At the DFT (LDA) level, Hg2STe (space group R-3m) shows a volume of 23.0 Å³ per atom.

At the MACE-MPA-0 (machine-learned potential) level, Pb4GeSeTe4 (space group R3m) shows a volume of 32.9 Å³ per atom.

According to DFT-PBEsol, MnIrKAs2 (space group I-4m2) has a volume of 20.5 Å³ per atom.

According to AM05, wurtzite GaSb has a volume of 28.7 Å³ per atom.

At the DFT-PBE level, MoCrN2 (space group P3m1) (remark: doubtful) shows a volume of 9.2 Å³ per atom.

According to DFT-PBEsol, In5Cu6Ag (space group P3m1) (at 8 GPa) has a volume of 15.9 Å³ per atom.

According to DFT-PBE, CoNiSi4 (space group P4/mmm) has a volume of 13.0 Å³ per atom.

According to DFT-PBEsol, CuAu-ordered InGaSb2 (space group P-4m2) has a volume of 31.3 Å³ per atom.

At the DFT-PBE level, NiHfSi4 (space group R-3m) shows a volume of 15.7 Å³ per atom.

According to DFT-PBE, Mg3SSeTe (space group P3m1) ([11-20] axis strained uniaxially by +1%) has a volume of 27.9 Å³ per atom.

According to PET-OMat-S (machine-learned potential), Pb2Sr3Ba3S2 (space group P-4m2) has a volume of 41.0 Å³ per atom.

At the PET-OMAD-S (machine-learned potential) level, LaCa2CP (space group P4mm) (+1.5% (001) biaxial strain) shows a volume of 24.6 Å³ per atom.

At the PET-OMat-S+D3(BJ) (machine-learned potential) level, Sb8Te3Se9 (space group Pm) ([010] axis strained uniaxially by -1%) shows a volume of 27.7 Å³ per atom.

At the DFT-PBEsol level, ScLiO2 (space group I41/amd) shows a volume of 10.0 Å³ per atom.

Experimentally, WO3 (P21/c) has a volume of 13.24 Å³/atom (diffraction). At the PET-OMAD-S (machine-learned potential) level, γ-WO3 shows a volume of 13.8 Å³ per atom.

According to DFT-PBEsol, SnVGe2 (space group P-4m2) has a volume of 25.3 Å³ per atom.

At the PET-OMAD-S+D3(BJ) (machine-learned potential) level, Ga2In4As3Sb3 (space group C2) ([001] axis strained uniaxially by +1.2%) shows a volume of 28.3 Å³ per atom.

At the MACE-MPA-0 (machine-learned potential) level, NbRuSr2O6 (space group P4/mmm) (-1.5% (001) biaxial strain) shows a volume of 13.1 Å³ per atom.

At the PBE+U level, VMn2Na3O8 (space group P-3m1) shows a volume of 12.8 Å³ per atom.

According to DFT (LDA), Ti3C2Ge (space group P63/mmc) has a volume of 11.7 Å³ per atom.

According to DFT-PBEsol, InAg2Ni (space group P3m1) (at 8 GPa) has a volume of 15.4 Å³ per atom.

At the PET-OMat-S (machine-learned potential) level, TiNiCu (space group I4mm) shows a volume of 12.9 Å³ per atom.

According to DFT-PBE, Al2NiCo (space group Imm2) has a volume of 11.9 Å³ per atom.

According to DFT-PBE, MoBi2N2O2 (space group P-6m2) (at 2.5 GPa) has a volume of 14.8 Å³ per atom.